compound	symmetry	case	functional	remark	result	observed
tetragonal (P42/nmc) Hf0.5Zr0.5O2 with Mg on 3.12% of the cation sites and compensating vacancies on 1.56% of the O sites	-	clamped to the polar phase's (111) plane at -1% biaxial strain, in its own lowest orientation, one quasi-random Zr16Hf15MgO63 cell	r²SCAN+rVV10	not checked against measurements; the tetragonal cell is distorted, and is tetragonal only on average	orientationally averaged ε_∞ 4.85	-
the aqueous cleavage of the B-O bond of B(OH)F-OSi(OH)3 (a cluster model of borosilicate glass) by water	-	3 further explicit waters, in pure water, associative path	ωB97M-V/SMD//B3LYP-D4	this method missed its lab check	G(reactant complex) − G(separated reactants) at 25 °C 7.7 kJ/mol; Gibbs energy of activation Δ‡G for TS1 measured from the isolated reactants (formation of the B-O bond, 25 °C) 19.2 kJ/mol; free-energy difference at 25 °C (first intermediate, an adduct, minus separated reactants) 2.6 kJ/mol; Gibbs free energy change from the separated reactants to the second intermediate, an adduct, at 25 °C 12.6 kJ/mol; G_rel of the 3rd intermediate (adduct, T = 25 °C, zero at isolated reactants) 23.2 kJ/mol; TS4 Gibbs energy ΔG referenced to the separate reactants at 25 °C (B–O bond rupture) 29.0 kJ/mol	-
intermediate in the gas-phase addition of BH3 to RuO4 to form RuH(O)3(BH2O)	-	singlet, with both the old and the new bonds	ωB97X-V	-	Ru–B bond length (additional bond between the reactants) 2.40 Å; Mayer bond order of the additional Ru–B bond between the two reactants 0.21; Hirshfeld partial charge summed over the first reactant's atoms 0.13 e	-
(0001)-oriented α-Al2O3 with its surface hydroxylated to 15.3 bridging OH per nm²	-	Ti atom (in Cl3Ti; bonded to 3 Cl, and to 3 O of the surface) of the adsorbed product of the step O-H* + TiCl4 → O-TiCl3* + HCl, coverage 0.73 per nm²	r²SCAN ΔSCF on r²SCAN+rVV10 geometries	not checked against measurements; the product may have lower forms; less sure, as electrons probably drifted into a level that the hole pulls down; less sure for a transition metal in a compound	Ti 2p3/2 BE shift from Ti with 4 bonded Cl neighbors in TiCl4 vapor -2.95 eV; Ti 2p3/2 final-state shift (screening part only) vs. Ti bonded to 4 Cl in TiCl4(g) -1.24 eV	-
PtAl2	Fm-3m	substitutional N (N_Pt) in the off-centre configuration	r2SCAN meta-GGA	-	ΔV_rel, 192-site supercell -4.6 Å³; separation between the defect atom and its nearest Al neighbour 1.99 Å; displacement of the N defect atom from its site center 0.95 Å; Bader charge on the N point-defect atom -2.46 e	-
amorphous Si3N4 with 4.3 NH2 and 4.3 NH per nm², carrying the product of Ru(chd)(CO)3 → Ru(chd)(CO)2* + CO	-	H2 adsorbed, 1.16 nm² cell	transition-state theory on HSE06-D3(BJ)//r²SCAN+rVV10	not checked against measurements; one patch of a glass that a learned potential made; the slab has a lower form	Arrhenius desorption activation energy of the intact molecule at 250 °C 0.09 eV; log10 of the rate constant for non-dissociative desorption in s⁻¹ at 150 °C 12.0; log10 of the rate constant for non-dissociative desorption in s⁻¹ at 250 °C 12.2; log10 of the rate constant for non-dissociative desorption in s⁻¹ at 350 °C 12.4; log10 of the rate constant for non-dissociative desorption in s⁻¹ at 450 °C 12.5	-
In2O3 with an amorphous structure	-	O atom (bonded to 4 In; 3.54 Å from the defect) at an O vacancy holding one H (charge +1; as H on metal; the missing O was bonded to 4 In; nearest metals In at 1.8 Å, In at 2.6 Å, In at 2.6 Å, In at 3.6 Å and In at 3.6 Å)	r2SCAN meta-GGA	not checked against measurements; a learned potential made the glass; includes a lasting rearrangement of the glass; without the cell's charged background, about 0.2 eV higher per unit of positive charge; with the core hole its sign may differ	O 1s BE shift (initial state only) vs. mean O BE of the defect-free film -0.07 eV; initial-state contribution to the O 1s binding energy shift, referenced to the same atom with no defect present 0.13 eV	-
reaction Pt(CH3C(O)CHC(CH2)O)(acac)* → Pt(acac)* + CH3C(O)CHC(CH2)O* on Si-terminated PtSi(011) (axes b < a < c)	-	acac: acetylacetonate	harmonic transition-state theory on optB88-vdW//rev-vdW-DF2	the same calculation in rev-vdW-DF2 missed its lab check on barriers; the barrier may be far too high, as the path may not begin at the reactant's lowest pose	200 °C forward rate constant, log10(k/s⁻¹) 8.6; 300 °C forward rate constant, log10(k/s⁻¹) 9.5; 400 °C forward rate constant, log10(k/s⁻¹) 10.1; log10(k_rev/s⁻¹) at 300 °C, per site at unit coverages 0.7	-
(43-73) twin boundary of WC-structured TaN	-	-	RPBE	not checked against measurements	work of separation 3.35 J/m2	-
gas-phase reaction HfCp2Cl2 + Si(OH)(CH3)(OSiH3)2 → Hf(OSi(CH3)(OSiH3)2)Cp2Cl + HCl	-	second reactant: a molecular model of a silanol beside a methyl; surface modeled: a low-k organosilicate	PW6B95-D3(BJ)//ωB97X-D3(BJ)	not checked against measurements	enthalpy change from reactants to products at 298 K -4.0 kJ/mol	-
Li3Au	Fm-3m	-	DFT (PBEsol)	the lattice has imaginary phonons at 295 K in one or more functionals	cell length a 6.218 Å	a = 6.302 Å (diffraction)
gaseous AlH(tBu)	-	name: (tert-butyl)hydridoaluminium	B2GP-PLYP-D3(BJ)//ωB97X-D3(BJ)	not checked against measurements	first vertical ionization energy 7.02 eV; EA (vertical) 0.66 eV; EA_adiab 1.01 eV; VDE of the anion 1.26 eV	-
clean Mo(110)	-	bis(tert-butylimido)bis(dimethylamido)molybdenum adsorbed on a full inhibitor layer of bis(dimethylamino)dimethylsilane (bound by SiMe2(NMe2)2 → SiC6H17N2* + ½ H2; 2.0 per nm²), 1.54 nm² cell	r²SCAN+rVV10	not checked against measurements	molecular ΔE_ads (negative for binding) -0.77 eV	-
free-standing (110) slab of tetragonal (P42/nmc) HfO2 with 6 cation layers	-	indexed on a 3.6 × 3.6 × 5.2 Å cell, with 1 × (O replaced by 2 Cl) on each face per 26 Å² cell	r²SCAN+rVV10	not checked against measurements; the film left that phase as it relaxed, and what it became depends on the search	average bond length d_avg of surface O coordinated to 3 metal atoms 2.08 Å; mean Bader charge of 3-coordinate oxygen at the surface -1.30 e; average bond length d_avg of surface O coordinated to 4 metal atoms 2.23 Å; mean Bader charge of 4-coordinate oxygen at the surface -1.37 e	-
gaseous GeHFCl2	-	name: dichlorofluorogermane	CCSD(T)//ωB97X-D3(BJ)	-	first vertical ionization energy 12.22 eV	-
CHCHCHC(ads) → CHCHCC(ads) + H(ads) on Al-terminated Al3Ti(110)	-	-	harmonic transition-state theory on rev-vdW-DF2	this method missed its lab check on barriers	200 °C forward rate constant, log10(k/s⁻¹) 4.5; 300 °C forward rate constant, log10(k/s⁻¹) 6.1; 400 °C forward rate constant, log10(k/s⁻¹) 7.2; log10(k_rev/s⁻¹) at 300 °C, per site at unit coverages 10.1	-
a single Ag adatom on bare TiC(100)	-	unreacted with the surface	RPBE	the same calculation in r2SCAN+rVV10 missed its lab check	binding energy relative to the free atom (positive = bound) 1.02 eV	-
Y3Os	Pnma	r2SCAN structure, axes c < a < b	HSE06 hybrid DFT	-	ballistic conductance per unit area across the (001) plane 0.239 ×10¹⁵ S/m²; ballistic conductance per unit area across the (100) plane 0.210 ×10¹⁵ S/m²; ballistic conductance per unit area across the (010) plane 0.228 ×10¹⁵ S/m²; ballistic conductance per unit area across the (110) plane 0.219 ×10¹⁵ S/m²; ballistic conductance per unit area across the (101) plane 0.231 ×10¹⁵ S/m²; ballistic conductance per unit area across the (011) plane 0.234 ×10¹⁵ S/m²	-
perovskite SrHfO3 with 2 La for Sr and 1 Sr vacancy in 8 formula units	-	lowest arrangement found, stress-free, space group Pm	HSE06 on r²SCAN+rVV10 geometries	not checked against measurements	theoretical bandgap 5.89 eV	-
CoAl	Pm-3m	free-standing 0.45 nm diameter [100] nanowire, 4 atoms per repeat, as Al2Co2, 300 K, current along the wire	DFT (PBEsol)	not checked against measurements	conductance in the ballistic limit 2.66 G₀; G_ballistic/A 1.29 ×10¹⁵ S/m²; ballistic conductance per unit area normalised by its bulk value 2.66; ratio of electrical conductivity to that of the bulk for a common constant relaxation time 2.79; percentage of ballistic conductance carried by majority-spin electrons 42 %	-
model ruthenium native oxide, disordered RuO2 on Ru(0001), OH density 3.8 per nm²	-	reaction MoCl5 → MoCl4* + Cl*, 1.57 nm² cell, gas at 10 Pa	transition-state theory on optB88-vdW//r²SCAN+rVV10	r2SCAN+rVV10 missed its lab check on sticking probabilities; a lower path may exist; includes a change of the surface's moments; includes a rearrangement of the surface; its electronic state is in doubt; one patch of a glass that a learned potential made; other bonds change too	Arrhenius activation energy for reaction from the adsorbed state (250 °C) 0.37 eV; log10 of the first-order rate constant for reaction of the adsorbed species, in s⁻¹, at 250 °C 8.7; log₁₀ of the forward reaction rate per surface site (s⁻¹) at 250 °C, back reaction ignored 4.1	-
CN adsorbed on Ru/Si-terminated CsCl-type RuSi(110)	-	0.97 nm² cell	r²SCAN+rVV10//rev-vdW-DF2	not checked against measurements; the surface itself rearranges; at best metastable in rev-vdW-DF2; a forced packing, past saturation	coverage-dependent average formation energy per adsorbate, θ = 14.4 nm⁻², relative to CH4, NH3 and H2 in the gas phase 4.16 eV	-
SnCl4 adsorbed on the α-quartz SiO2 (0001) surface (9.7 geminal silanols nm⁻²)	-	coverage 0.70 per nm², intact	r²SCAN+rVV10	-	total Bader charge summed over the adsorbate atoms, net of nuclear charge -0.03 e; E_vac(after adsorption) − E_vac(before adsorption) 0.50 eV	-
NH2 adsorbed on Si(110), with one H on each top Si atom	-	coverage 0.80 per nm², intact	RPBE-D3//r²SCAN+rVV10	not checked against measurements; at best metastable, as a reacted form is lower in r2SCAN+rVV10; a bond of the surface opens	adsorption energy E_ads (negative = exothermic) -1.32 eV	-